In experiments on Cs2HfCl6 (Fm-3m), the optical gap is 5.6 eV (powder, photoluminescence excitation maximum of the intrinsic 375 nm emission). With DFT (PBE), we obtain for vacancy-ordered double perovskite cesium hafnium chloride a calculated smallest direct gap of 4.228 eV.
With DFT (PBE), we obtain for the copper indium aluminum oxide Cu3In2AlO6 (C2/m) a calculated smallest direct gap of 1.197 eV.
With hybrid DFT (HSE06), we obtain for the thorium cerium oxide Th2CeO6 (Immm) a calculated smallest direct gap of 3.517 eV.
With PBE+D3(BJ), we obtain for a (11-20) slab of ordered Cd0.5Zn0.5S (P3m1) (7.9 Å thick) a calculated smallest direct gap of 2.244 eV.
As measured, bulk TiS3 (P21/m) has a band gap of 1.3 eV. Calculations on an atomically thin sheet of titanium trisulfide (P21/m) (thickness 1 layer) with DFT (LDA) yield a calculated smallest direct gap of 0.165 eV.
With PBE+D3(BJ), we obtain for a (110) slab of ordered Mg0.5Cd0.5Se (I-42d) (8.5 Å thick) a calculated smallest direct gap of 2.270 eV.
Calculations on a (010) film of Hg2ZnTe3 (about 13 Å thick ({110} on the underlying cubic axes), with S for the outermost Te) with HSE06@PBE yield a calculated smallest direct gap of 0.918 eV.
With DFT (LDA), we obtain for an atomically thin sheet of ordered WS1.25Se0.75 (Cm) (thickness 1 layer) a calculated smallest direct gap of 1.860 eV.
As measured, bulk SiC (cubic, F-43m) has a smallest direct gap of 6.0 eV (300 K). With PBE0@PBE, we obtain for an atomically thin sheet of silicon carbide (P-6m2) (2 ML) a calculated smallest direct gap of 3.538 eV.
With HSE06@PBE, we obtain for a (11-20) slab of ordered Mg0.5Cd0.5Se0.75Te0.25 (P3m1) (11.0 Å thick) a calculated smallest direct gap of 2.426 eV.
With HSE06@PBE, we obtain for a (10-10) slab of wurtzite Si0.5Ge0.5 (H-terminated 13.6 Å slab) a calculated smallest direct gap of 1.337 eV.
In experiments on bulk CuGaSe2 (chalcopyrite, I-42d), the band gap is 1.7 eV (298 K). With HSEsol, we obtain for a (110) slab of chalcopyrite copper gallium diselenide (8.0 Å thick) a calculated smallest direct gap of 1.969 eV.
Calculations on a (110) slab of calcium sulfate (F-43m) (9.0 Å thick) with HSE06@PBE yield a calculated smallest direct gap of 5.797 eV.
With DFT (LDA), we obtain for an atomically thin sheet of hafnium titanium sulfide Hf2TiS6 (C2/m) (2 ML) a calculated smallest direct gap of 0.522 eV.
With HSE03, we obtain for a (100) slab of ordered Hf0.5Ti0.5O2 (I-4m2) (3.9 Å thick) a calculated smallest direct gap of 5.324 eV.
Calculations on Bi2SSe2 (R-3m) with hybrid DFT (HSE06) yield a calculated smallest direct gap of 0.568 eV.